Computed values

PBE+D3(BJ) predicts that orthorhombic AlB3As4 (Imm2, #44) (remark: doubtful: it relaxed to a cell whose proportions differ from the given one's by over 8%) has a mean electron mass of 0.15 electron masses.
DFT-LDA predicts that InAl2AsSb2 (I-4m2) (on the lattice of InGa2AsSb2) has a calculated band gap of 0.4 eV.
r2SCAN meta-GGA gives triclinic Na3CoB3O7 (P-1, #2) a net moment of 0.2 μB per atom.
WC gives hexagonal sodium nitride (P63/mmc, #194) a calculated band gap of 0.0 eV.
vdW-DF-cx gives monoclinic AlBNSb (Cm, #8) ([010] axis strained uniaxially by -0.75%) a volume of 16 Å³ per atom.
DFT (PBE) predicts that orthorhombic SrGa2In2 intermetallic (Imm2, #44) (with the lattice vectors of SrGa2Al2) has a density of states within about 0.2 eV of the Fermi level of 0.207 states/eV per atom.
HSE06@PBE predicts that trigonal B2NP (P3m1, #156) (under biaxial strain of +2% in the (11-20) plane, other dimensions fixed) has a calculated band gap of 1.3 eV.
DFT (PBEsol) predicts that orthorhombic BaSrRu2O6 (barium strontium ruthenium oxide) (Amm2, #38) (under biaxial strain of +2.4% in the (001) plane, other dimensions fixed) has a mean distance to the nearest neighbour of 2.134 Å, a shortest distance from Sr to its first shell of neighbours of 2.556 Å and a longest distance from Sr to its first shell of neighbours of 2.665 Å.
AM05 gives trigonal Mn2SbCl (P3m1, #156) (remark: doubtful: the cell's symmetry or starting geometry may have kept it from a lower structure) a density of states within about 0.2 eV of the Fermi level of 0.517 states/eV per atom, a mean Fermi velocity of 2.633 10⁵ m/s, a spin polarisation near the Fermi level of -52.90 % and a largest spin moment on one atom of 4.289 μB.
PET-OMat-S (machine-learned potential) predicts that rhombohedral Ga7P3Sb4 (R3m, #160) ([0001] axis strained uniaxially by -1%) has a volume of 26 Å³ per atom.
DFT (PBEsol) gives fcc rhodium metal a density of states within about 0.2 eV of the Fermi level of 1.306 states/eV per atom, a mean Fermi velocity of 6.115 10⁵ m/s, a shear modulus (Hill average) of 172.5 GPa, a Young's modulus (Hill average) of 432.2 GPa, an elastic constant C11 of 464.3 GPa and an elastic constant C12 of 205.1 GPa. Measurements on it find a shear modulus of 150 GPa (fcc, 293 K), a Young's modulus of 386 GPa (293 K, 99% purity), a C11 of 413 GPa (single crystal) and a C12 of 194 GPa (fcc, 300 K).
DFT (PBEsol) gives hexagonal ScMg2Se3F (P-6m2, #187) a static permittivity of 22.
DFT (PBE) gives orthorhombic Pt3Ni2Ge2Si3 (Cmmm, #65) a density of states within about 0.2 eV of the Fermi level of 0.407 states/eV per atom.
WC predicts that hcp scandium has a volume of 24 Å³ per atom. As measured, it has a volume of 24.81 Å³/atom (diffraction).
DFT (PBE) predicts that rhombohedral CrFeCo4Ge2 (chromium iron cobalt germanide) (R-3m, #166) (remark: doubtful: it includes the strain energy of another functional's geometry) has an energy of formation of -0.1 eV per atom.
HSE06 hybrid DFT gives trigonal Sc2GaAlN4 (scandium gallium aluminum nitride) (P3m1, #156) (at 3 GPa) a calculated band gap of 3.7 eV.
DFT-LDA gives SnS2 (Fd-3m) (+2.25% biaxial strain in the (001) plane) (remark: doubtful) a hole mass (harmonic mean over directions) of 1.092 m_e.
PBEsol+D3 predicts that NaCsGeF6 (F-43m) has a volume of 17 Å³ per atom.
PET-MAD-S 1.6 (machine-learned potential) predicts that orthorhombic TiMoSi4 (titanium molybdenum silicide) (Amm2, #38) (ε_biax = +3% in the (001) plane) has an energy relative to the unstrained cell of 23.94 meV/atom and a mean in-plane stress, positive in tension of 9.178 GPa.
r2SCAN+D3(BJ) predicts that monoclinic GeSi3C6 (Cm, #8) has a density of states within about 0.2 eV of the Fermi level of 0.082 states/eV per atom.
RPBE predicts that tetragonal B2Te5 (I4/m, #87) has an elastic constant C33 of 86.05 GPa, an elastic constant C44 of 8.99 GPa, a Poisson's ratio (Hill average) of 0.111, a longitudinal speed of sound in a polycrystal of 2.513 km/s, a transverse speed of sound in a polycrystal of 1.663 km/s and an elastic Debye temperature of 173.1 K.
HSE06+D4 predicts that Al3PAs2 (Imm2) has a calculated smallest direct gap of 2.257 eV.
r2SCAN meta-GGA predicts that orthorhombic Ba2SrTi3O9 (barium strontium titanium oxide) (Cmmm, #65) (at 10 GPa) has a volume of 12 Å³ per atom.
r2SCAN meta-GGA gives an atomically thin sheet of GaAsP2 (uniaxially strained by -0.75% along a shortest lattice vector) a calculated band gap of 0.5 eV.